- Y2O6S (C2/c): r2SCAN meta-GGA (remark: without LO-TO splitting) maximum zone-center phonon frequency (no LO-TO splitting) 1178 cm-1
- TiZnCu2Te4 (Pmn21): r2SCAN meta-GGA (remark: without LO-TO splitting) maximum zone-center phonon frequency (no LO-TO splitting) 283 cm-1
- TlPbCl3 (Cmcm): r²SCAN+rVV10 (remark: without LO-TO splitting) maximum zone-center phonon frequency (no LO-TO splitting) 233 cm-1
- TbRb3Cl6 (R3): r2SCAN meta-GGA (remark: without LO-TO splitting) maximum zone-center phonon frequency (no LO-TO splitting) 265 cm-1
- KHCO2 (Cmcm): r2SCAN meta-GGA (remark: without LO-TO splitting) maximum zone-center phonon frequency (no LO-TO splitting) 2928 cm-1
- Zr2GaLu3F20 (Pmn21): r2SCAN meta-GGA (remark: without LO-TO splitting) maximum zone-center phonon frequency (no LO-TO splitting) 636 cm-1
- Sn2ZrS6 (P21/m): r2SCAN meta-GGA (remark: without LO-TO splitting) maximum zone-center phonon frequency (no LO-TO splitting) 342 cm-1
- GaLaSrO4 (I4mm): r2SCAN meta-GGA (remark: without LO-TO splitting) maximum zone-center phonon frequency (no LO-TO splitting) 653 cm-1; vs lab value: GaLaSrO4 (alloy, I4/mmm): highest zone-centre phonon = 663.2 cm⁻¹ (300 K, infrared reflectance fit)
- ScSr2AsO6 (Fm-3m): r2SCAN meta-GGA (remark: without LO-TO splitting) maximum zone-center phonon frequency (no LO-TO splitting) 813 cm-1
- Lu2O2(CO3) (Cmcm): r2SCAN meta-GGA (remark: without LO-TO splitting) maximum zone-center phonon frequency (no LO-TO splitting) 1583 cm-1
- BaPdS2 (Cmcm): r2SCAN meta-GGA (remark: without LO-TO splitting) maximum zone-center phonon frequency (no LO-TO splitting) 337 cm-1
- TiO3H2 (Pbam): r2SCAN meta-GGA (remark: without LO-TO splitting) maximum zone-center phonon frequency (no LO-TO splitting) 3343 cm-1